Formula	Symmetry	Case	Functional	Volume [Å³ per atom]	measured
Ga₂Ge₂O₇	No. 12	-	DFT-r2SCAN	11.2	-
InN	F-43m	-	GFN1-xTB (tight binding)	17.4	InN (P63mc): volume = 15.39 Å³/atom (diffraction)
Sr3SSe2	P-3m1	at 2 GPa	DFT-r2SCAN	28.6	-
Al3As3Si3SeS2	P31m	-	rev-vdW-DF2	23.3	-
Cs₃AgTe	No. 176	-1.5% uniaxial deformation along [0001]	DFT-r2SCAN	48.8	-
Ti₅Al	No. 65	-	TM	16.7	-
KSnBrI₂	No. 11	-	r2SCAN+rVV10	36.5	-
Cs2GeCl5Br	I4mm	-0.8% uniaxial strain along [110]	DFT-PBEsol	30.3	-
TiMoNiAu	No. 99	-	DFT (LDA)	14.2	-
aurous sulfide	No. 224	pressure: 1 GPa	DFT-r2SCAN	24.2	Au2S (Pn-3m) at ambient pressure: volume = 21.09 Å³/atom (diffraction)
orthorhombic perovskite calcium zirconium oxide	-	-	DFT-PBEsol	12.7	volume = 12.87 Å³/atom (diffraction)
Y₃SbTe₂	No. 71	-	DFT-HSE06	29.2	-